DFT results

r2SCAN+D3(BJ) gives C₁₄H₈S₂ [P2₁/c, no. 14] (same cell size and shape as C₁₄H₈Se₂) a mean nearest-neighbour (NN) spacing of 1.214 Å and an avg. NN distance at the S site (2 neighbors) of 1.738 Å.
OFR2 gives intermetallic CoPd₃ [R3̄m, no. 166] (under 10 GPa pressure) a DOS within ~0.2 eV of E_F of 0.967 states/eV per atom, an average electron speed at the Fermi level of 3.843 10⁵ m/s, a spin polarization P close to the Fermi level of -43.52 % and a largest on-site spin moment of 2.021 μB. As measured, CoPd3 (alloy, Fm-3m) at ambient pressure has an ordered moment of 2 μB (for Co, neutron diffuse scattering).
DD-RSH-CAM gives C4H8Cl2N8Zn [P21/c] (at 1.5 GPa) a calculated direct gap E_g,dir of 7.745 eV.
PET-OMat-S (machine-learned potential) gives AlBi₂GaN₅Sc [Cm, no. 8] a G_H of 32.61 GPa, a VRH-averaged elastic modulus E of 88.90 GPa, a Poisson's ratio ν_H in the Hill approximation of 0.363, a longitudinal sound velocity v_l (polycrystalline) of 4.689 km/s, an aggregate shear-wave velocity V_S of 2.174 km/s and a θ_D^el of 294.6 K.
RPA@r2SCAN gives CK₂P₂ [C2/m, no. 12] a formation energy per atom of -0.24 eV per atom.
DFT-r2SCAN predicts that Pb₃Se₂Te₃Zn₂ [Immm, no. 71] has a mean atomic volume of 28.5 A^3/atom.
DFT (LDA) predicts that intermetallic Hf₅TaAg₂ [P4̄m2, no. 115] (under uniaxial strain of +2.4% in the [001] direction) has a DOS within ~0.2 eV of E_F of 0.975 states/eV per atom.
HSE06+D3 gives C₈H₁₂S₄ [P1̄, no. 2] (under 4.5 GPa pressure) (remark: doubtful) a harmonic mean of the directional hole effective masses of 2.292 m0.
MN15 gives ordered Ga₀.₆Al₀.₄P₀.₈Sb₀.₂ [Imm2, no. 44] a calculated bandgap energy of 2.90 eV.
DFT-HSE06 predicts that the plutonium oxide PuO [R3̄m, no. 166] (+2.4% strain along [11̄00], no Poisson relaxation) (remark: doubtful: the cells may be in different spin or electronic states, so their differences needn't come from the stated change) has a DOS within ~0.4 eV of E_F of 0.263 states/eV per atom and a largest on-site spin moment of 4.511 μB.
DFT-PBEsol gives Ag3SO4F [P-43m] (-1.2% biaxial strain in the (001) plane) an electron band mass of 0.41 m0.
mBEEF predicts that C15 Cr₂Nb has a DOS within ~0.2 eV of E_F of 1.075 states/eV per atom.
DFT-PBEsol gives Al₃AsGa₄P₆ [R3m, no. 160] (-0.5% equibiaxial strain in (101̄0)) (remark: doubtful) an electron band mass of 0.36 m0.
DFT-PBEsol gives MgHgZnS3 [P3m1] a formation energy per atom of -0.77 eV per atom.
DFT-HSE06 gives W2GaC [R-3m] a DOS within ~0.2 eV of E_F of 0.628 states/eV per atom and an average electron speed at the Fermi level of 4.477 10⁵ m/s.
DFT-HSE06 gives intermetallic VRh₈ [I4/mmm, no. 139] (under 9 GPa pressure) a calculated bandgap energy of 0.00 eV.
DFT-r2SCAN gives intermetallic Y₅ScNi₂Zn₄ [C2/m, no. 12] (+3% equibiaxial strain in (001)) a mean atomic volume of 21.5 A^3/atom.
SevenNet-0 (machine-learned potential) gives Fe9Co2Mn [P4/mmm] a formation energy per atom of -0.09 eV per atom.
HSE06+D3 gives ordered ZrS₀.₂Se₁.₈ [P3m1, no. 156] (-3% equibiaxial strain in (0001)) a calculated bandgap energy of 0.50 eV.
OFR2 gives intermetallic FeCo₃Ni₄ [Immm, no. 71] a net spin moment of 1.29 μB/atom.
DFT-PBEsol gives Br₆Cd₃HfSe₂ [P2₁/c, no. 14] (remark: doubtful) an electron band mass of 0.74 m0.
SG4 predicts that Ag8Cu [P-3m1] has a formation energy per atom of 0.03 eV per atom.
LAK predicts that Ge₃SSe₂Te₃ [P3m1, no. 156] has a DOS within ~0.2 eV of E_F of 0.528 states/eV per atom.
DFT-r2SCAN gives intermetallic HfTiCu [P4/nmm, no. 129] (ε_biax = +1.5% in the (110) plane, all other strains zero) a mean nearest-neighbour (NN) spacing of 2.742 Å, a smallest first-neighbour distance of hafnium of 2.879 Å and a longest Hf bond length in the first coordination shell of 3.459 Å.